1. Ta$_{2}$PdS$_{6}$ [C2/m], (001) biaxial strain, ε = +0.75%: r²SCAN+D3(BJ) length of lattice vector a 11.92 Å, b 3.301 Å, unit cell dimension c 9.970 Å, density 6.212 g/cc, average nearest-neighbour interatomic distance 2.401 Å, shortest Ta–neighbor distance in the first coordination shell 2.484 Å; vs lab value: Ta2PdS6 (C2/m): a = 11.787, b = 3.272, c = 9.971 Å (diffraction, on the paper's own axes)
2. Sr$_{2}$CdO$_{3}$ [I4/mmm]: DFT (r2SCAN) length of lattice vector a 3.584 Å, unit cell dimension c 14.88 Å, density 5.835 g/cc, average nearest-neighbour interatomic distance 2.387 Å
3. TiW$_{3}$S$_{4}$Se$_{4}$ [P3m1]: r²SCAN+D3(BJ) length of lattice vector a 3.267 Å, unit cell dimension c 25.32 Å, density 7.402 g/cc, average nearest-neighbour interatomic distance 2.451 Å
4. W$_{2}$CoAg [Pmm2], external pressure of 2 GPa: DFT (r2SCAN) length of lattice vector a 2.694 Å, b 4.400 Å, unit cell dimension c 4.884 Å, density 15.33 g/cc, average nearest-neighbour interatomic distance 2.677 Å, shortest Ag–neighbor distance in the first coordination shell 2.673 Å
5. Ba$_{3}$SiS$_{4}$O [R3m], external pressure of 2 GPa: hybrid DFT (HSE06) length of lattice vector a 9.159 Å, unit cell dimension c 9.960 Å, density 4.023 g/cc, average nearest-neighbour interatomic distance 2.319 Å, shortest S–neighbor distance in the first coordination shell 2.115 Å, first-shell S bond distance (max.) 3.495 Å
6. NbW$_{3}$S$_{5}$Te$_{3}$ [P3m1], (0001) biaxial strain, ε = -1.5%: r²SCAN+D3(BJ) length of lattice vector a 3.285 Å, unit cell dimension c 26.05 Å, density 8.099 g/cc, average nearest-neighbour interatomic distance 2.498 Å, shortest W–neighbor distance in the first coordination shell 2.405 Å, first-shell W bond distance (max.) 2.708 Å
7. C$_{14}$H$_{16}$Cu$_{2}$N$_{8}$S$_{4}$ [P-1]: r²SCAN+D3(BJ) length of lattice vector a 7.269 Å, b 8.354 Å, unit cell dimension c 8.775 Å, density 1.941 g/cc, average nearest-neighbour interatomic distance 1.224 Å, shortest C–neighbor distance in the first coordination shell 1.080 Å; vs lab value: a = 7.668, b = 8.251, c = 8.861 Å (100 K, X-ray diffraction, on the paper's own axes)
8. MnRu$_{2}$Li [R-3m]: DFT (PBEsol) length of lattice vector a 4.063 Å, unit cell dimension c 9.933 Å, density 9.263 g/cc, average nearest-neighbour interatomic distance 2.483 Å, shortest Mn–neighbor distance in the first coordination shell 2.482 Å, first-shell Mn bond distance (max.) 2.488 Å
9. ordered In$_{0.75}$Ga$_{0.25}$P$_{0.25}$As$_{0.75}$ [Cm], (001) biaxial strain, ε = +1%: DFT (r2SCAN) length of lattice vector a 14.09 Å, b 4.246 Å, unit cell dimension c 7.234 Å, density 5.227 g/cc, average nearest-neighbour interatomic distance 2.527 Å, shortest P–neighbor distance in the first coordination shell 2.403 Å
10. Ta$_{4}$Mo$_{3}$Ir [Pmmm], (001) biaxial strain, ε = +1.6%: DFT (r2SCAN) length of lattice vector a 3.277 Å, b 4.599 Å, unit cell dimension c 8.887 Å, density 14.92 g/cc, average nearest-neighbour interatomic distance 2.750 Å, shortest Ta–neighbor distance in the first coordination shell 2.726 Å
11. CuAl2-type iron digermanide, uniaxial strain ε = +1.5% along [001]: DFT (r2SCAN) length of lattice vector a 5.908 Å, unit cell dimension c 4.982 Å, density 7.682 g/cc, average nearest-neighbour interatomic distance 2.536 Å, shortest Fe–neighbor distance in the first coordination shell 2.491 Å, first-shell Fe bond distance (max.) 2.559 Å; vs lab value: unstrained FeGe2 (CuAl2 type, I4/mcm): a = 5.906, c = 4.95 Å; unstrained FeGe2 (tetragonal, I4/mcm): density 7.7 g/cm³
12. Pb$_{4}$H$_{6}$Cl$_{10}$Si$_{4}$ [P-1], external pressure of 1.5 GPa: HSE06+D3 length of lattice vector a 6.457 Å, b 9.398 Å, unit cell dimension c 9.657 Å, density 3.909 g/cc, average nearest-neighbour interatomic distance 1.923 Å, shortest Pb–neighbor distance in the first coordination shell 1.747 Å
13. Sc3RhCo2 [I4/mmm], at 1.5 GPa: DFT (r2SCAN) length of lattice vector a 4.470 Å, unit cell dimension c 18.96 Å, density 6.235 g/cc, average nearest-neighbour interatomic distance 2.730 Å, shortest Co–neighbor distance in the first coordination shell 2.719 Å, first-shell Co bond distance (max.) 2.748 Å
14. Ta4ReTe10 [Cm], +2% biaxial strain in the (001) plane: r²SCAN+rVV10 length of lattice vector a 20.64 Å, b 3.727 Å, unit cell dimension c 10.82 Å, density 8.773 g/cc, average nearest-neighbour interatomic distance 2.756 Å, shortest Re–neighbor distance in the first coordination shell 2.689 Å
15. CdI3 [C2]: DFT (r2SCAN) length of lattice vector a 13.09 Å, b 6.929 Å, unit cell dimension c 9.321 Å, density 4.495 g/cc, average nearest-neighbour interatomic distance 2.835 Å, angle between the a and c axes of the conventional cell 120.5 deg
16. RuCo$_{3}$Ni$_{3}$ [R3m], (0001) biaxial strain, ε = +1.5%: DFT (r2SCAN) length of lattice vector a 2.565 Å, unit cell dimension c 42.46 Å, density 9.348 g/cc, average nearest-neighbour interatomic distance 2.480 Å, shortest Ni–neighbor distance in the first coordination shell 2.463 Å, first-shell Ni bond distance (max.) 2.565 Å